DFT results

Within DFT-PBEsol, ordered Ge0.25Si0.75O2 (space group Immm) (-1.5% biaxial strain in the (010) plane) is found to have an a-axis lattice constant of 5.381 Å, a unit-cell parameter b of 6.023 Å, a lattice constant c of 5.949 Å, a crystal density of 4.907 g/cm^3, a nearest-neighbor distance averaged over all atoms of 1.763 Å and a shortest Si–neighbor distance in the first coordination shell of 1.749 Å.
WMoS2Se2 (space group P-6m2) (+3.6% biaxial strain in the (0001) plane) was studied in PBE+D3(BJ), where its a-axis lattice constant equals 3.329 Å, its lattice constant c equals 12.26 Å, its crystal density equals 7.082 g/cm^3, its nearest-neighbor distance averaged over all atoms equals 2.494 Å, its shortest Se–neighbor distance in the first coordination shell equals 2.543 Å and its longest Se–X distance (X = first-shell neighbor) equals 2.543 Å.
the ytterbium lead sulfide YbPbS2 (space group R-3m) was studied in DFT-PBEsol, where its a-axis lattice constant equals 4.038 Å, its lattice constant c equals 20.10 Å, its crystal density equals 7.798 g/cm^3 and its nearest-neighbor distance averaged over all atoms equals 2.832 Å.
the sodium chromium fluoride NaCr3F10 (space group Fdd2) was studied in PBE+U, where its a-axis lattice constant equals 13.01 Å, its unit-cell parameter b equals 15.83 Å and its lattice constant c equals 7.498 Å.
ordered PtGe0.5Si0.5 (space group P21/m) (+1% biaxial strain in the (001) plane) was studied in DFT-PBEsol, where its a-axis lattice constant equals 5.708 Å, its unit-cell parameter b equals 3.673 Å, its lattice constant c equals 5.972 Å, its crystal density equals 13.02 g/cm^3, its nearest-neighbor distance averaged over all atoms equals 2.442 Å and its shortest Pt–neighbor distance in the first coordination shell equals 2.406 Å.
MnNiP2S6 (space group C2) (-2.4% biaxial strain in the (001) plane) was studied in rev-vdW-DF2, where its a-axis lattice constant equals 5.742 Å, its unit-cell parameter b equals 9.957 Å, its lattice constant c equals 6.656 Å, its crystal density equals 3.346 g/cm^3, its nearest-neighbor distance averaged over all atoms equals 2.118 Å and its shortest S–neighbor distance in the first coordination shell equals 2.031 Å.
ordered Ge0.75Si0.25O2 (space group C2/m) (+1% uniaxial strain along [001]) was studied in DFT-r2SCAN, where its a-axis lattice constant equals 8.655 Å, its unit-cell parameter b equals 5.647 Å, its lattice constant c equals 4.406 Å, its crystal density equals 5.767 g/cm^3, its nearest-neighbor distance averaged over all atoms equals 1.824 Å and its shortest Ge–neighbor distance in the first coordination shell equals 1.853 Å.
YFe3 intermetallic (space group R-3m) (+0.75% uniaxial strain along [0001]) was studied in DFT-r2SCAN, where its a-axis lattice constant equals 5.183 Å, its lattice constant c equals 24.55 Å, its crystal density equals 6.711 g/cm^3, its nearest-neighbor distance averaged over all atoms equals 2.608 Å, its shortest Y–neighbor distance in the first coordination shell equals 2.993 Å and its longest Y–X distance (X = first-shell neighbor) equals 3.488 Å. In experiments on unstrained YFe3 (PuNi3 type, R-3m), a = 5.133, c = 24.6 Å.
Within DFT-PBE, ordered In0.5Al0.5As0.5Sb0.5 (space group R3m) (-1.5% uniaxial strain along [0001]) is found to have an a-axis lattice constant of 4.410 Å, a lattice constant c of 21.09 Å, a crystal density of 4.748 g/cm^3, a nearest-neighbor distance averaged over all atoms of 2.576 Å, a shortest Sb–neighbor distance in the first coordination shell of 2.689 Å and a longest Sb–X distance (X = first-shell neighbor) of 2.844 Å.
Al2Cu intermetallic (space group P-3m1) (+1% uniaxial strain along [1-100]) was studied in DFT-PBEsol, where its a-axis lattice constant equals 2.867 Å, its lattice constant c equals 6.151 Å, its crystal density equals 4.483 g/cm^3, its nearest-neighbor distance averaged over all atoms equals 2.546 Å, its shortest Cu–neighbor distance in the first coordination shell equals 2.546 Å and its longest Cu–X distance (X = first-shell neighbor) equals 2.867 Å. Experiment gives unstrained Al2Cu (I4/mcm) a density of 4.35 g/cm³.
Within DFT-PBE, the lanthanum bismuth aluminum oxide LaBiAl2O6 (space group P-3m1) is found to have an a-axis lattice constant of 3.656 Å, a lattice constant c of 11.66 Å, a crystal density of 6.125 g/cm^3 and a nearest-neighbor distance averaged over all atoms of 1.977 Å.
orthorhombic platinum monosilicide (space group Pnma) was studied in DFT-r2SCAN, where its a-axis lattice constant equals 5.620 Å, its unit-cell parameter b equals 3.614 Å, its lattice constant c equals 5.946 Å, its crystal density equals 12.27 g/cm^3, its nearest-neighbor distance averaged over all atoms equals 2.418 Å and its shortest interatomic distance involving Pt equals 2.418 Å. Experimentally, PtSi (Pnma) has a = 5.61, b = 3.6, c = 5.95 Å (powder, X-ray diffraction, on the paper's own axes) and a density of 12.4 g/cm³ (orthorhombic, 298 K).
Mg2CuO3 (space group Immm) (+0.8% uniaxial strain along [010]) was studied in DFT-PBE, where its a-axis lattice constant equals 3.010 Å, its unit-cell parameter b equals 4.277 Å, its lattice constant c equals 9.004 Å, its crystal density equals 4.589 g/cm^3, its nearest-neighbor distance averaged over all atoms equals 2.116 Å and its shortest Mg–neighbor distance in the first coordination shell equals 2.109 Å.
TaWCr2P4 (space group Amm2) was studied in DFT-r2SCAN, where its a-axis lattice constant equals 3.164 Å, its unit-cell parameter b equals 6.261 Å, its lattice constant c equals 11.06 Å, its crystal density equals 8.980 g/cm^3, its nearest-neighbor distance averaged over all atoms equals 2.375 Å and its shortest P–neighbor distance in the first coordination shell equals 2.339 Å.
Within DFT-PBE, the potassium lithium selenide K5LiSe3 (space group P-62m) (at 2 GPa) is found to have an a-axis lattice constant of 8.519 Å, a lattice constant c of 4.541 Å, a crystal density of 2.556 g/cm^3, a nearest-neighbor distance averaged over all atoms of 2.886 Å, a shortest Se–neighbor distance in the first coordination shell of 2.466 Å and a longest Se–X distance (X = first-shell neighbor) of 2.466 Å.
Within DFT-PBE, BaLa2TiO6 (space group R32) (at 2 GPa) is found to have an a-axis lattice constant of 6.174 Å, a lattice constant c of 16.06 Å, a crystal density of 5.253 g/cm^3, a nearest-neighbor distance averaged over all atoms of 2.106 Å and a change in cell volume of -3.000 %.
Within PBE+U, BaFe2F8 (space group I422) is found to have an a-axis lattice constant of 5.358 Å and a lattice constant c of 12.47 Å.
Al2B2N3P (space group Pmm2) was studied in rev-vdW-DF2, where its a-axis lattice constant equals 3.010 Å, its unit-cell parameter b equals 6.243 Å, its lattice constant c equals 5.343 Å, its crystal density equals 2.458 g/cm^3, its nearest-neighbor distance averaged over all atoms equals 1.606 Å and its shortest Al–neighbor distance in the first coordination shell equals 1.723 Å.
α-trisilicon tetranitride (+1.6% uniaxial strain along [11-20]) was studied in DFT-PBE, where its a-axis lattice constant equals 7.838 Å, its lattice constant c equals 5.661 Å, its crystal density equals 3.063 g/cm^3, its nearest-neighbor distance averaged over all atoms equals 1.748 Å, its shortest N–neighbor distance in the first coordination shell equals 1.739 Å and its longest N–X distance (X = first-shell neighbor) equals 1.771 Å. As measured, unstrained Si3N4 (α, P31c) has a = 7.748 Å (X-ray diffraction) and a density of 3.2 g/cm³ (300 K).
Within DFT-r2SCAN, Ta2NbSi6 (space group C222) (-1.5% biaxial strain in the (001) plane) is found to have an a-axis lattice constant of 4.714 Å, a unit-cell parameter b of 8.166 Å, a lattice constant c of 6.597 Å, a crystal density of 8.152 g/cm^3, a nearest-neighbor distance averaged over all atoms of 2.568 Å and a shortest Ta–neighbor distance in the first coordination shell of 2.601 Å.
Si3GeSn2 (space group Imm2) (-2% uniaxial strain along [010]) was studied in DFT-PBEsol, where its a-axis lattice constant equals 4.121 Å, its unit-cell parameter b equals 4.051 Å, its lattice constant c equals 17.71 Å, its crystal density equals 4.430 g/cm^3, its nearest-neighbor distance averaged over all atoms equals 2.489 Å and its shortest Si–neighbor distance in the first coordination shell equals 2.415 Å.
Within DFT-PBEsol, cuprite dicopper oxide (+3% uniaxial strain along [111]) is found to have an a-axis lattice constant of 4.249 Å, a crystal density of 6.203 g/cm^3, a nearest-neighbor distance averaged over all atoms of 1.840 Å, a shortest O–neighbor distance in the first coordination shell of 1.840 Å, a longest O–X distance (X = first-shell neighbor) of 1.843 Å and an avg. transverse strain εT of -1.523 %. When unstrained Cu2O (Pn-3m) is measured, a = 4.27 Å. When unstrained Cu2O (cubic, Pn-3m) is measured, the density is 6 g/cm³ (298 K).
Hf2Ti2NbN5 (space group Cm) (-1% uniaxial strain along [001]) was studied in DFT-PBEsol, where its a-axis lattice constant equals 9.715 Å, its unit-cell parameter b equals 4.371 Å, its lattice constant c equals 6.841 Å, its crystal density equals 9.851 g/cm^3, its nearest-neighbor distance averaged over all atoms equals 2.128 Å and its shortest N–neighbor distance in the first coordination shell equals 2.088 Å.
Within DFT-r2SCAN, marcasite-type osmium diantimonide (-1% uniaxial strain along [100]) is found to have an a-axis lattice constant of 5.906 Å, a unit-cell parameter b of 6.739 Å, a lattice constant c of 3.254 Å, a crystal density of 11.12 g/cm^3, a nearest-neighbor distance averaged over all atoms of 2.641 Å and a shortest Sb–neighbor distance in the first coordination shell of 2.641 Å. In the lab, OsSb2 (Pnnm) shows a = 5.941, b = 6.687, c = 3.211 Å (diffraction, on the paper's own axes). In the lab, unstrained OsSb2 (loellingite, Pnnm) shows a density of 11.31 g/cm³.